carbon (C) [Fd-3m], (111) face, hydrogen-terminated film, 8.2 Å thick by HSE03 => calculated energy band gap 3.39 eV [measured: bulk C (diamond, Fd-3m): band gap 5.5 eV (300 K)]
chalcopyrite lithium gallium telluride [I-42d] by DFT (LDA) => average volume per atom 28.7 Å^3/atom
Bi2Sb2STe5 [P1] by PBE0 => calculated energy band gap 1.06 eV
Al2PSb(11-20) surface [R3m], slab thickness = 16.6 Å by DFT-PBE => surface energy per unit area 0.51 J m⁻²
ReNa2I6, two-dimensional crystal by DFT-PBEsol => ΔHf -0.69 eV per atom
In2NAs [R3m], Cd substituting for In (3-fold site), under -2% of biaxial strain in the (0001) plane (on the ordered crystal's own axes), 12.5% Cd by DFT-PBE => density of states within about 0.4 eV of the Fermi energy 0.178 states/eV per atom
In2BrI [Amm2], two-dimensional crystal, 3 ML by HSE06@PBE (remark: doubtful) => IP 4.90 eV
Zr2Fe [I4/mcm], (101) surface, 4.2 Å film by DFT (LDA) => electron work function 3.80 eV
Ru2YSi2 [I4/mmm], neutral Ru vacancy, 25-atom simulation cell by DFT-PBEsol => density of states within about 0.4 eV of the Fermi energy 0.557 states/eV per atom
sodium yttrium fluoride (NaYF4) [R-3m], (11-20) face, slab thickness = 5.7 Å by vdW-DF => E_vac − E_CBM 2.05 eV
ZnCdTe2(11-20) surface [R3m], slab thickness = 4.5 Å by DFT-PBE => mean NN distance 2.656 angstrom, distance between the top and bottom atomic planes of the slab 2.955 angstrom, shortest interatomic distance d_min 2.600 angstrom
ZnMgO2 [Amm2], neutral O vacancy (site 6 of 6), 24-atom simulation cell by DFT-PBE => average nearest-neighbor outward relaxation at the defect site -0.025 angstrom, maximum atomic displacement in the host lattice 0.542 angstrom
nickel orthosilicate spinel, Si-site Bi, 1 in every 4 substituted by DFT-PBEsol => cell length a 8.212 angstrom, doped-site bond distance d_avg, averaged over the 4 nearest neighbours 2.124 angstrom, change in average atomic volume 7.306 %
Zn4CdO5 [Cm] by SevenNet-0 (machine-learned potential) => bulk modulus 122 GPa
GaInSe2, Ga-site Pb in a sheet, 1 in every 9 substituted by PET-OMat-S+D3(BJ) (machine-learned potential) => energy of substitution 1.08 eV
CdZn2Mg3O6 [Pm] by MACE-MPA-0 (machine-learned potential) => average volume per atom 13.0 Å^3/atom
tantalum pentoxide (Ta2O5) [Pmmn] by DFT-r2SCAN => calculated energy band gap 2.75 eV [measured: Ta2O5 (Amm2): band gap 4.0 eV (powder, diffuse reflectance)]
BiSb3S3Te3, neutral Bi-on-Te antisite (site 2 of 3) in a sheet, 20-atom cell, from the pure elements by PET-OMat-S+D3(BJ) (machine-learned potential) => energy of formation 0.72 eV
actinium nitride (AcN) [P6_3mc], N-site Si, 5.56% Si doping by DFT-PBEsol (remark: doubtful: a missing or small moment may come from starting with too little spin, or none) => density of states within about 0.4 eV of the Fermi energy 0.306 states/eV per atom
GeSi2 [C2/m], (100) surface, 17.5 Å film, hydrogen-capped by DFT (LDA) => IP 4.63 eV
tin monoxide (SnO) [Pmn2_1] by PBE+D3(BJ) => calculated minimum direct energy gap 1.860 eV [measured: SnO (P4/nmm): smallest direct gap 2.27 eV]
wolframite-type scandium tantalate(001) surface [P2/c], slab thickness = 5.1 Å by HSE03 => E_vac − E_CBM 3.54 eV
Sn2GeSi(11-20) surface [P3m1], hydrogen-terminated film, 4.3 Å thick by DFT-PBEsol => calculated minimum direct energy gap 2.521 eV
WMoO5 [Amm2], (010) surface, 9.3 Å film by DFT-r2SCAN => density of states within about 0.2 eV of the Fermi energy 0.301 states/eV per atom
Mo3ZrSe3Te5 [Pm], two-dimensional crystal, 2 ML by PBE+D3(BJ) (remark: doubtful) => electron work function 5.19 eV
SiGe [Imm2], Si-site Al (site 1 of 3), 1 in every 15 substituted by revPBE (remark: doubtful: it includes the strain energy of another functional's geometry) => energy of substitution 0.51 eV
InGaAlN3 [P21], (001) surface, 9.8 Å film by HSE06@PBE => calculated minimum direct energy gap 2.916 eV
3C-gallium phosphide(110) surface, slab thickness = 3.8 Å by DFT-r2SCAN => surface energy per unit area 0.71 J m⁻² [measured: surface energy 1.9 J/m² (zinc-blende, (110) face)]
AuPdZn2 [Fm-3m], (110) surface, 6.6 Å film by DFT (LDA) => density of states within about 0.2 eV of the Fermi energy 0.356 states/eV per atom
SnPdAuIn [P3m1] by PET-MAD-S 1.6 (machine-learned potential) => average volume per atom 21.2 Å^3/atom
CuPt-ordered AlInP2 by DFT-PBEsol => cell length a 4.010 angstrom, cell parameter along the c axis 19.66 angstrom
wurtzite GaN [P63mc], (10-10) surface, 13.8 Å film by HSE06@PBE => IP 6.54 eV [measured: GaN (P63mc): ionisation energy 7.5 eV (p-type; sum of electron affinity and band gap)]